Task: estimate the WC result for HfNiPb (space group F-43m) (remark: doubtful: the gap is so narrow that the bands may be inverted).
Answer: mh* (harmonic average over directions) 0.463 m0

Task: estimate the r²SCAN result for WSeS (space group P-3m1) ([1-100] axis strained uniaxially by +2.4%).
Answer: mh* (harmonic average over directions) 0.662 m0

Q: What does RPBE give for SnWO5 (space group Pmn2_1)?
A: The mh* (harmonic average over directions) is 2.393 m0.

Q: What does r²SCAN give for InGaAl2O6 (space group R3) (biaxial ε∥ = +1.6%, (0001) plane) (remark: doubtful)?
A: The mh* (harmonic average over directions) is 3.211 m0.

Q: What does PBEsol give for LuNbO4 (space group P-4m2) (on the lattice of ScNbO4) (remark: doubtful)?
A: The mh* (harmonic average over directions) is 1.528 m0.

Q: What does LDA give for 3R-MoS2 (+2.25% shear deformation between [0001] and [11-20])?
A: The mh* (harmonic average over directions) is 0.653 m0, the E(ε) − E(0) is 0.685 meV per atom and the shear stress τ is 0.597 GPa.
Measurements on unstrained MoS2 (2H, P63/mmc) find a hole mass of 0.8 m_e (in the basal plane, 20 K, ARPES).

Q: What does GLLB-SC give for RuSbS (space group P21/c) (remark: doubtful)?
A: The mh* (harmonic average over directions) is 0.623 m0.

Q: What does mBJ give for Ga2AlP2Sb (space group P3m1)?
A: The mh* (harmonic average over directions) is 0.273 m0.

Task: estimate the MS2 result for MgCdZn8O10 (space group P3m1) ([1-100] axis strained uniaxially by +2%).
Answer: mh* (harmonic average over directions) 0.758 m0

Task: estimate the PBE result for SrSnS3 (space group P63mc) (remark: doubtful: the gap is so narrow that the bands may be inverted).
Answer: mh* (harmonic average over directions) 0.713 m0

Q: What does WC give for zinc-blende AlAs (space group F-43m) ([111] axis strained uniaxially by +1.5%)?
A: The mh* (harmonic average over directions) is 0.226 m0.

Task: estimate the r²SCAN result for MgVAsO6 (space group Cm) (under 4.5 GPa pressure) (remark: doubtful).
Answer: mh* (harmonic average over directions) 2.499 m0

Q: What does LDA give for ScPb2TaO6 (space group Pmm2) (remark: doubtful)?
A: The mh* (harmonic average over directions) is 0.682 m0.

Q: What does PBE+D3 give for BiSb3Se3Te3 (space group R3m) ([100] axis strained uniaxially by -0.8%) (remark: doubtful: the gap is so narrow that the bands may be inverted)?
A: The mh* (harmonic average over directions) is 0.107 m0.

Task: estimate the PBEsol result for Mg3HgSTe3 (space group Pmm2) ([100] axis strained uniaxially by +1%).
Answer: mh* (harmonic average over directions) 0.317 m0, E(ε) − E(0) 0.342 meV per atom and uniaxial stress (tension positive) 0.354 GPa

Task: estimate the PBE result for w-BN (space group P6_3mc) (biaxial ε∥ = +0.8%, (11-20) plane).
Answer: mh* (harmonic average over directions) 0.692 m0, E(ε) − E(0) 2.348 meV per atom and ⟨σ∥⟩ (tension positive) 7.780 GPa

Q: What does PBE+D3(BJ) give for zinc-blende GaP (+3% shear deformation between [110] and [001])?
A: The mh* (harmonic average over directions) is 0.222 m0, the E(ε) − E(0) is 3.715 meV per atom and the shear stress τ is 1.915 GPa.
Experiment gives unstrained GaP (F-43m) a hole mass of 0.67 m_e (300 K).

Task: estimate the PBEsol result for CsHgAs3O6 (space group R3) (biaxial ε∥ = +1%, (0001) plane).
Answer: mh* (harmonic average over directions) 0.929 m0, E(ε) − E(0) 0.337 meV per atom and ⟨σ∥⟩ (tension positive) 0.482 GPa

Task: estimate the PBEsol result for Sc2O3 (space group R3m) (+2.4% uniaxial strain along [11-20]).
Answer: mh* (harmonic average over directions) 0.977 m0, E(ε) − E(0) 2.729 meV per atom and uniaxial stress (tension positive) 3.025 GPa

Task: estimate the LDA result for ScInAl2O6 (space group P-3m1).
Answer: mh* (harmonic average over directions) 1.573 m0

Q: What does TPSS give for Mg5S4Se (space group Imm2)?
A: The mh* (harmonic average over directions) is 0.814 m0.

Q: What does PBE give for GaAlN2 (space group P3m1)?
A: The mh* (harmonic average over directions) is 0.722 m0.

Task: estimate the PBEsol result for TaNb2VO10 (space group Pm).
Answer: mh* (harmonic average over directions) 2.619 m0

Task: estimate the GLLB-SC result for WMoSSe3 (space group P3m1) (biaxial ε∥ = -2.25%, (0001) plane).
Answer: mh* (harmonic average over directions) 1.051 m0